Task: estimate the r2SCAN result for BaMgZn (C2/m).
Answer: Ba-site V_zz -6.62 ×10²¹ V/m², asymmetry parameter of the electric field gradient at Ba 0.36, modulus of the barium nuclear quadrupole coupling e²Qq/h 37.8 MHz, highest nuclear quadrupole resonance frequency of barium 19.3 MHz, Mg-site V_zz 1.05 ×10²¹ V/m² and asymmetry parameter of the electric field gradient at Mg 0.48

Q: What does r2SCAN shifted to the HSE06 gap give for Ba2AgUO6 (C2/m)?
A: The refractive index along the b axis at 589 nm is 0.78, the c-axis refractive index at 589 nm is 1.40 and the refractive index at 589 nm normal to the bc plane is 2.15.

Q: What does r2SCAN give for ZrTaRh2 (Amm2)?
A: The ρλ figure of merit along the worst transport axis is 21.9 ×10⁻¹⁶ Ω m².

Task: estimate the r2SCAN result for PtCu5Al2 (Pbam).
Answer: plasma frequency ω_p 6.02 eV, v_F,rms 7.33 ×10⁵ m/s, ρ_0 × λ 10.6 ×10⁻¹⁶ Ω m², minimum plasma frequency 5.69 eV, maximum plasma frequency 6.26 eV and product of bulk resistivity and mean free path (ρ_0λ) along the optimal axis 10.1 ×10⁻¹⁶ Ω m²

Task: estimate the r2SCAN+rVV10 result for BaCaI4 (P2/m).
Answer: atomic volume 45.6 Å^3/atom

Q: What does r2SCAN+rVV10 give for Ba3CuU2S9 (Cm)?
A: The per-atom electron population of the occupied Ba(5p) states is 6.0, the VBM-referenced center of mass of the occupied Ba 5p partial DOS is -12.83 eV, the per-atom electron population of the occupied Cu(3d) states is 9.5, the VBM-referenced center of mass of the occupied Cu 3d partial DOS is -2.79 eV, the per-atom electron population of the occupied U(6d) states is 2.9 and the per-atom electron population of the occupied U(5f) states is 2.9.

Q: What does r2SCAN give for Fe2TeS3 (Pm)?
A: The Fe–S nearest-neighbor distance is 2.26 Å and the Te–S nearest-neighbor distance is 2.46 Å.

Task: estimate the r2SCAN result for IrZnGa2 (Cmcm).
Answer: real part of the relative permittivity at 633 nm 4.4 and imaginary dielectric function ε_2(633 nm) 17

Task: estimate the r2SCAN result for Rb2KIF6 (P-1).
Answer: splitting of the top two valence bands 0.00 eV

Q: What does r2SCAN shifted to the HSE06 gap give for Na4Ag3BaF12 (Im-3)?
A: The static index of refraction (electronic only) is 1.58, the high-frequency dielectric constant ε_∞ is 2.50, the index of refraction n for 589 nm light is 1.61, the constringence is 29, the direct absorption edge (α = 1 μm⁻¹) is 4.00 eV and the calculated optical absorption onset relative to E_g is 0.89 eV.

Q: What does r2SCAN give for ScPdAg (Cmcm)?
A: The optical reflectivity R at 450 nm is 43 %, the optical reflectivity R at 550 nm is 45 %, the optical reflectivity R at 633 nm is 54 % and the optical reflectivity R at 650 nm is 55 %.

Task: estimate the r2SCAN result for Ca8MgAu2 (C2/m) (remark: metallic, and in good metals electrons carry most of the heat).
Answer: Pugh's ductility index (B/G) 3.35, compressional wave velocity 3.34 km/s, transverse wave speed c_T 1.54 km/s, mean sound velocity v_m 1.74 km/s, T_D 160 K and minimum phonon thermal conductivity 0.34 W m-1 K-1

Task: estimate the r2SCAN+rVV10 result for SrCaTe2 (P4/mmm).
Answer: DOS effective mass m_d* of the conduction band 0.93 mₑ, effective DOS N_c (T = 300 K) 2.3e+19 cm⁻³, energy separation to the next conduction band 0.00 eV, m_h* 0.63 mₑ, hole DOS effective mass 1.2 mₑ and VB effective density of states at 300 K 3.4e+19 cm⁻³

Task: estimate the r2SCAN result for Ni2ZnAl2 (P-3m1).
Answer: wavelength of the reflectance dip 420 nm and reflectance at the dip 38 %

Task: estimate the r2SCAN result for CuAu14Ga (Amm2).
Answer: Au–Ga nearest-neighbor distance 2.73 Å, Cu–Au nearest-neighbor distance 2.74 Å and closest Au–Au contact distance 2.84 Å

Q: What does r2SCAN+U give for Sr3Co2NbO9 (C2)?
A: The atomic volume is 12.1 Å^3/atom.

Q: What does r2SCAN give for ZrTiN2 (P4/mmm)?
A: The plasma frequency ω_p is 7.66 eV, the v_F,rms is 7.73 ×10⁵ m/s, the ρ_0 × λ is 6.64 ×10⁻¹⁶ Ω m², the minimum plasma frequency is 7.64 eV, the maximum plasma frequency is 7.69 eV and the product of bulk resistivity and mean free path (ρ_0λ) along the optimal axis is 6.50 ×10⁻¹⁶ Ω m².

Q: What does r2SCAN give for SrAgSi (I-4m2)?
A: The closest Si–Si contact distance is 2.33 Å, the Ag–Si nearest-neighbor distance is 2.55 Å and the Sr–Ag nearest-neighbor distance is 3.28 Å.

Task: estimate the r2SCAN result for LaZn4 (Cmcm).
Answer: atomic volume 19.4 Å^3/atom
In experiments on it, the volume is 20.01 Å³/atom (296 K, diffraction).

Task: estimate the HSE06 result for NiGeIrO6 (P-31c).
Answer: calculated E_g (direct) 1.47 eV

Task: estimate the r2SCAN result for InAlO3 (R-3).
Answer: hull distance 60 meV atom⁻¹, energy of cohesion 5.42 eV/atom and volumetric mass density 6.00 g cm⁻³

Task: estimate the r2SCAN result for La4Ti3O8S4 (C2).
Answer: average Bader volume per La atom 18.5 Å3, average Bader volume per Ti atom 7.7 Å3, average Bader volume per O atom 13.3 Å3 and average Bader volume per S atom 25.8 Å3

Task: estimate the r2SCAN result for AgAuSb (F-43m).
Answer: C11 96.4 GPa, C12 85.0 GPa and C44 13.2 GPa

Task: estimate the r2SCAN result for TiRh3 (Pm-3m).
Answer: interband part of Im ε(ω) at a photon energy of 0.5 eV 30, interband part of Im ε(ω) at a photon energy of 0.75 eV 34, interband part of Im ε(ω) at a photon energy of 1 eV 55, interband part of Im ε(ω) at a photon energy of 1.25 eV 45, interband part of Im ε(ω) at a photon energy of 1.5 eV 44 and interband part of Im ε(ω) at a photon energy of 2 eV 42

Q: What does r2SCAN give for LaIr6Ge4 (P-6m2)?
A: The ρλ figure of merit along the worst transport axis is 34.9 ×10⁻¹⁶ Ω m².

Task: estimate the r2SCAN result for MgCu4Zn3 (P4/mmm).
Answer: wavelength of the reflectance dip 450 nm and reflectance at the dip 45 %

Q: What does r2SCAN+rVV10 give for Al2Te2Se (Imm2)?
A: The atomic volume is 29.8 Å^3/atom.

Task: estimate the r2SCAN result for CrRh3Ga2 (P-3m1).
Answer: DOS(E_F) 0.59 per eV per atom

Q: What does r2SCAN give for WRh2Pt2 (C2/m)?
A: The average Bader volume per W atom is 12.8 Å3, the average Bader volume per Rh atom is 14.0 Å3 and the average Bader volume per Pt atom is 16.2 Å3.

Task: estimate the r2SCAN+rVV10 shifted to the HSE06 gap result for C12H24N3O12Sm (R3).
Answer: static index of refraction (electronic only) 1.62, high-frequency dielectric constant ε_∞ 2.61, index of refraction n for 589 nm light 1.63, long-wavelength Δn 0.041, Δn at 589 nm 0.040 and constringence 57

Task: estimate the r2SCAN result for La2RhB10 (Pbam).
Answer: interband part of Im ε(ω) at a photon energy of 3 eV 9.8 and interband part of Im ε(ω) at a photon energy of 5 eV 8.0

Q: What does r2SCAN give for Co2NiPt (P4/mmm)?
A: The closest Co–Co contact distance is 2.54 Å and the Ni–Pt nearest-neighbor distance is 2.54 Å.